Task: estimate the RPBE result for Ta2NbW2C5 (R-3m) (at 7.5 GPa).
Answer: calculated band gap 0.00 eV

Task: estimate the rev-vdW-DF2 result for HfPtSi2 (Pmn21) ((001) plane strained biaxially by -2.4%).
Answer: calculated band gap 0.00 eV

Q: What does HSEsol give for ScInSi2O7 (C2) (+3% uniaxial deformation along [010])?
A: The calculated band gap is 4.99 eV.

Task: estimate the GW (G0W0@PBEsol) result for GeSiO4 (Cmmm) ((001) plane strained biaxially by +2%).
Answer: calculated band gap 5.26 eV

Q: What does HSE06@PBE give for BaSrIn2O5 (Cc) (+0.5% uniaxial deformation along [100])?
A: The calculated band gap is 2.20 eV.

Task: estimate the HSEsol result for a sheet of Sb2Te3.
Answer: calculated band gap 0.98 eV

Task: estimate the HSE06@PBE result for a two-dimensional (2D) nanosheet of WSSe.
Answer: calculated band gap 2.26 eV

Q: What does PBE+D3(BJ) give for BaCdAlSi2 (P3m1)?
A: The calculated band gap is 0.00 eV.

Q: What does HSEsol give for cubic perovskite CaTiO3 (at 1.5 GPa)?
A: The calculated band gap is 3.28 eV.
In the lab, CaTiO3 (Pnma) shows a band gap of 3.4 eV (n-type).

Task: estimate the DFT (PBEsol) result for TaMo2WAs6 (Cm) (+3% uniaxial deformation along [010]).
Answer: calculated band gap 0.00 eV

Q: What does HSE03 give for La7Rh3 (P63mc) (cell parameters taken from La7Ni3)?
A: The calculated band gap is 0.00 eV.
Experimentally, unstrained La7Rh3 (D10_2, P63mc) has a band gap of 0 eV (a metal, no gap).

Q: What does DFT (PBEsol) give for Sc3AlN (Pm-3m)?
A: The calculated band gap is 0.00 eV.

Task: estimate the HSE06+D3(BJ)-ATM result for tetragonal SrTiO3 (-1% uniaxial deformation along [001]).
Answer: calculated band gap 3.46 eV
In experiments on unstrained SrTiO3 (perovskite, I4/mcm), the band gap is 3.22 eV (single crystal, 8 K, photoluminescence).

Task: estimate the RPBE result for CdHgBr4 (C2/m) (cell parameters taken from CdHgCl4).
Answer: calculated band gap 1.99 eV

Task: estimate the r2SCAN meta-GGA result for ZrNb5N6 (R32) (at 6 GPa).
Answer: calculated band gap 0.00 eV

Q: What does vdW-DF-cx give for InSb (P4/nmm) (cell parameters taken from InBi)?
A: The calculated band gap is 0.00 eV.
Measurements on unstrained InSb (sphalerite, F-43m) find a band gap of 0.17 eV (300 K, direct).